Calculated properties

## Co2Te3 in R-3c
r²SCAN results
mean Bader effective charge QB of Co: 0.23 e
mean Bader effective charge QB of Te: -0.15 e

## LiPbYCl6 in P-31c
r2SCAN+rVV10 shifted to the HSE06 gap results
direct absorption onset at α = 1 μm⁻¹: 5.16 eV
calculated E_onset − Eg: 0.22 eV
direct absorption onset at α = 10 μm⁻¹: 5.31 eV
absorption coefficient at 589 nm from direct transitions: 0.00 per μm
ideal PCE at 0.5 μm absorber thickness (direct transitions only): 0.0 %

## GdCrO3 in Pnma
r2SCAN+U results
atomic volume: 11.2 Å3/atom
observed: volume = 11.13 Å³/atom (diffraction)

## Cu3MnTe2S2 in Cmm2
r2SCAN + SOC results
magnetic anisotropy energy density: 1.64 MJ/m³
magnetic anisotropy ΔE: 1.8 meV per magnetic atom
spin contribution to the magnetization: 0.14 T

## LaNiCuZn in R3m
r²SCAN results
mean Bader effective charge QB of La: 1.37 e
mean Bader effective charge QB of Ni: -0.70 e
mean Bader effective charge QB of Cu: -0.56 e
mean Bader effective charge QB of Zn: -0.12 e

## AgSe2Br6 in P-1
r2SCAN+rVV10 shifted to the HSE06 gap results
direct absorption onset at α = 10 μm⁻¹: 0.89 eV
ideal PCE at 0.5 μm absorber thickness (direct transitions only): 19.4 %

## Cs2Tl2SnBr6 in C2/m
r2SCAN+rVV10 results
occupied Sn 5s band centre relative to the VBM: -4.89 eV
electron occupation of the 5p subshell per tin atom: 1.4
electron occupation of the 4p subshell per bromine atom: 5.5
occupied Br 4p band centre relative to the VBM: -2.00 eV

## SrLaZn2 in P4/mmm
r²SCAN results
modulus of elasticity in shear: 23.4 GPa
Young modulus: 58.1 GPa
transverse contraction ratio: 0.24
crystallographic density Dx: 5.32 g/cm3
bulk modulus: 36.9 GPa
universal elastic anisotropy (AU): 0.15

## Y12Co6Pt in Im-3
r²SCAN results
atomic volume: 23.3 Å3/atom

## NaCuHfTeSe2 in Cmcm
r²SCAN results
Na-site Vzz: 0.25 ×10²¹ V/m²
(Vxx − Vyy)/Vzz at the Na site: 0.65
magnitude of e²qQ/h at the Na site: 0.634 MHz
highest nuclear quadrupole resonance frequency of sodium: 0.339 MHz
Cu-site Vzz: -1.01 ×10²¹ V/m²
(Vxx − Vyy)/Vzz at the Cu site: 0.98

## PtRh2Te6 in P-31m
r2SCAN+rVV10 results
worst-axis ρ0λ: 25.6 ×10⁻¹⁶ Ω m²

## BaPd2In9 in P6/mmm
r²SCAN results
DOS at EF: 0.39 per eV per atom

## V2Ru5Rh in I4/mmm
r²SCAN results
calculated E_gap: 0.00 eV

## MgAu6Ga in P4/mmm
r²SCAN results
Mg-site Vzz: 0.02 ×10²¹ V/m²
Ga-site Vzz: 0.19 ×10²¹ V/m²
(Vxx − Vyy)/Vzz at the Ga site: 0.00
magnitude of e²qQ/h at the Ga site: 0.767 MHz
highest nuclear quadrupole resonance frequency of gallium: 0.383 MHz

## Sr2Ag4Zn3In in P-4m2
r²SCAN results
unscreened free-carrier plasma energy ħω_p: 5.25 eV
minimum unscreened ħω_p over polarizations: 4.39 eV
lowest plasmon frequency: 8.71 eV
−ε1/ε2 at 633 nm: 1.9
solar absorptance of an opaque sample: 21 %
T_lum (film thickness 10 nm): 38 %

## RbKMg2As2 in P4mm
r2SCAN+rVV10 results
hole effective mass in the ab plane: 0.56 m₀
hole effective mass along the c axis: 6.8 m₀

## Ba8Hf3Sb4O24 in I4/mmm
r2SCAN shifted to the HSE06 gap results
RI (long-wavelength limit): 1.96
clamped-ion dielectric permittivity ε(∞): 3.85
refractive index at 589 nm: 1.99
Δn(λ → ∞): 0.003
birefringence at a wavelength of 589 nm: 0.003
νd: 45

## Pd13Ga5 in C2/m
r²SCAN results
C11: 252 GPa
C12: 152 GPa
C13: 115 GPa
C22: 245 GPa
C23: 140 GPa
C33: 223 GPa

## SrAl12 in I4/mmm
r²SCAN results
avg. Bader vol. (Sr): 18.5 Å3
avg. Bader vol. (Al): 18.1 Å3

## TlCuSe2 in I-42d
r²SCAN results
ωp: 0.27 eV
root-mean-square Fermi velocity: 2.18 ×10⁵ m/s
minimum plasma energy ħω_p: 0.23 eV
largest principal plasma frequency: 0.28 eV

## AgB4O6F in C2
r²SCAN results
b-axis hole mass mh,b: 7.0 m₀
a-axis hole mass mh,a: 22 m₀

## C15H15IN2O4 in Cc
r2SCAN+rVV10 results
ΔE_hull: 256 meV atom⁻¹
cohesive energy: 4.89 eV atom⁻¹
crystallographic density Dx: 1.80 g/cm3
E_form (SOC): -0.212 eV atom⁻¹

## Na2LiPuBr6 in R3
r2SCAN+U results
VBM offset between the two spin channels: 1.05 eV
spin splitting between the conduction band edges: 1.71 eV

## CsPaCl6 in F-43m
r2SCAN+rVV10 results
formation energy per atom: -2.28 eV atom⁻¹